{"formula": "Ti₂CrPt", "sg": "P4/mmm, tetragonal", "xc": "DFT-r2SCAN", "log-log slope of magnetic moment versus volume": 5.38, "bulk modulus (K) [GPa]": 170}
{"formula": "CsIO4", "sg": "Pnma", "xc": "DFT-r2SCAN", "calculated smallest direct gap [eV]": 3.36, "calculated band gap with SOC [eV]": 3.36}
{"formula": "Sc3CuGa2", "sg": "P-3m1", "xc": "DFT-r2SCAN", "unscreened plasma frequency [eV]": 2.64, "root-mean-square Fermi velocity [×10⁵ m/s]": 2.98, "product of resistivity and mean free path [×10⁻¹⁶ Ω m²]": 23.1, "lowest plasma frequency ω_p [eV]": 2.51, "largest principal value of ω_p [eV]": 2.71, "figure of merit ρλ along the optimal transport axis [×10⁻¹⁶ Ω m²]": 22.2}
{"formula": "HgGe₂S₄", "sg": "I4/m, tetragonal", "xc": "r²SCAN + SOC", "r2SCAN+SOC band gap [eV]": 1.54}
{"formula": "FeS", "sg": "Cmme, orthorhombic", "xc": "r²SCAN+rVV10", "average volume per atom [Å3/atom]": 18.4, "measured": "FeS (P-62c): volume = 15.10 Å³/atom (diffraction)"}
{"formula": "Sc₂HfIr", "sg": "Cmcm, orthorhombic", "xc": "DFT-r2SCAN", "unscreened plasma frequency [eV]": 2.89, "root-mean-square Fermi velocity [×10⁵ m/s]": 2.95, "product of resistivity and mean free path [×10⁻¹⁶ Ω m²]": 18.4, "lowest plasma frequency ω_p [eV]": 1.87, "largest principal value of ω_p [eV]": 4.10, "figure of merit ρλ along the optimal transport axis [×10⁻¹⁶ Ω m²]": 9.68}
{"formula": "TiMoB", "sg": "Cmcm, orthorhombic", "xc": "DFT-r2SCAN", "ε_2^inter(3 eV)": 19, "ε_2^inter(5 eV)": 15}
{"formula": "MnPd₆Cu₃", "sg": "P2₁/m, monoclinic", "xc": "DFT-r2SCAN", "DOS at the Fermi level [per eV per atom]": 0.59}
{"formula": "Ca₄PdAu₃", "sg": "I4/mmm, tetragonal", "xc": "DFT-r2SCAN", "CIELAB lightness L*": 80, "a*": 1, "b*": 5, "CIELAB chroma": 5}
{"formula": "SrCaIr₂", "sg": "Amm2, orthorhombic", "xc": "DFT-r2SCAN", "average Bader volume of Sr [Å3]": 20.4, "average Bader volume of Ca [Å3]": 15.8, "average Bader volume of Ir [Å3]": 34.6}
{"formula": "TiNbWAl", "sg": "P4mm, tetragonal", "xc": "DFT-r2SCAN", "Fermi-level density of states g(E_F) in the presence of SOC [per eV per atom]": 0.47, "binding energy per atom relative to free atoms (SOC included) [eV atom⁻¹]": 5.79}
{"formula": "Tl₂IrBr₂F₄", "sg": "C2/m, monoclinic", "xc": "r²SCAN+rVV10", "Curie temperature T_C [K]": 1.9, "T_ord (mean field) [K]": 2.8, "Weiss constant θ [K]": 2.8, "bandwidth of spin-wave excitations [meV]": 2.5, "magnon stiffness constant D [meV Å²]": 5.9, "exchange stiffness A [pJ/m]": 0.01}
{"formula": "Nd₂Ti₂O₅S₂", "sg": "I4/mmm, tetragonal", "xc": "DFT-r2SCAN", "single-crystal elastic constant C11 [GPa]": 254, "single-crystal elastic constant C12 [GPa]": 92.6, "single-crystal elastic constant C13 [GPa]": 96.6, "single-crystal elastic constant C33 [GPa]": 166, "single-crystal elastic constant C44 [GPa]": 45.6, "single-crystal elastic constant C66 [GPa]": 116}
{"formula": "LiAg₂Al", "sg": "Fm3̄m, cubic", "xc": "DFT-r2SCAN", "shortest Ag–Al bond length [angstrom]": 2.72, "shortest Li–Ag bond length [angstrom]": 2.72}
{"formula": "CaLa₃Sn₂", "sg": "Ibam, orthorhombic", "xc": "DFT-r2SCAN", "absolute local spin moment on Ca including SOC [Bohr magnetons]": 0.19, "net spin moment μ_S from a spin-orbit calculation [μB per formula unit]": 2.96}
{"formula": "Ni₅RhTe₁₂", "sg": "C2/m, monoclinic", "xc": "r²SCAN+rVV10", "mean Bader charge on nickel atoms [e]": 0.07, "mean Bader charge on rhodium atoms [e]": -0.23, "mean Bader charge on tellurium atoms [e]": -0.01}
{"formula": "Fe₂V₄O₁₃", "sg": "P2₁/c, monoclinic", "xc": "r²SCAN+U", "single-crystal elastic constant C46 [GPa]": 8.2}
{"formula": "FeZnSb₂", "sg": "P3̄m1, trigonal", "xc": "DFT-r2SCAN", "shear modulus [GPa]": 32.1, "elastic modulus [GPa]": 82.9, "Poisson's coefficient ν": 0.29, "mass per unit volume [g/cc]": 7.33, "bulk modulus (K) [GPa]": 65.7, "A_U": 0.25}
{"formula": "Ti6CuSb2", "sg": "P-62m", "xc": "DFT-r2SCAN", "average Bader volume of Ti [Å3]": 13.0, "average Bader volume of Cu [Å3]": 21.6, "average Bader volume of Sb [Å3]": 29.7}
{"formula": "Na₂SiS₃", "sg": "P2₁/c, monoclinic", "xc": "r²SCAN + SOC", "r2SCAN+SOC band gap [eV]": 4.01}
{"formula": "EuMg2Cu9", "sg": "P63/mmc", "xc": "DFT-r2SCAN", "bulk modulus [GPa]": 103}
{"formula": "Ag₂Al₂TeSe₃", "sg": "C2, monoclinic", "xc": "r²SCAN+rVV10", "B/G": 3.55, "longitudinal wave speed c_L [km s⁻¹]": 3.93, "shear-wave speed c_s [km s⁻¹]": 1.78, "Debye sound velocity v_D [km s⁻¹]": 2.00, "Debye characteristic temperature [K]": 202, "minimal lattice thermal conductivity (k_min) [W/m-K]": 0.48}
{"formula": "Y₃Zn₂Al₄", "sg": "C2/m, monoclinic", "xc": "DFT-r2SCAN", "average volume per atom [Å3/atom]": 20.7}
{"formula": "RbLu2CuSe3S", "sg": "Cmcm", "xc": "DFT-r2SCAN", "electron m* (∥ a) [m_0]": 0.26, "electron effective mass along b [m_0]": 0.98, "electron effective mass along [001] [m_0]": 1.7}